{"formula": "orthorhombic ruthenium ditelluride", "case": "+2.4% [100] uniaxial strain", "expt.": "unstrained RuTe2 (Pa-3): highest zone-centre phonon = 247 cm⁻¹ (single crystal, 80 K, far-infrared reflectance peak)", "xc": "PET-MAD-S 1.6 (machine-learned potential)", "remark": "without LO-TO splitting", "maximum zone-center phonon frequency (no LO-TO splitting) [cm^-1]": 219}
{"formula": "C15 Cu2Mg", "xc": "PET-MAD-S 1.6 (machine-learned potential)", "remark": "without LO-TO splitting", "maximum zone-center phonon frequency (no LO-TO splitting) [cm^-1]": 306}
{"formula": "Ba2CsI2P", "sg": "P-6m2", "case": "sheared by +1.12% between the [0001] and [11-20] axes", "xc": "MACE-MPA-0 (machine-learned potential)", "remark": "without LO-TO splitting", "maximum zone-center phonon frequency (no LO-TO splitting) [cm^-1]": 199}
{"formula": "indium phosphide", "case": "-0.75% [110] uniaxial strain", "expt.": "unstrained InP (zinc blende, F-43m): highest zone-centre phonon = 305 cm⁻¹ (single crystal, 300 K, Raman scattering)", "xc": "PET-OMat-S (machine-learned potential)", "remark": "without LO-TO splitting", "maximum zone-center phonon frequency (no LO-TO splitting) [cm^-1]": 286}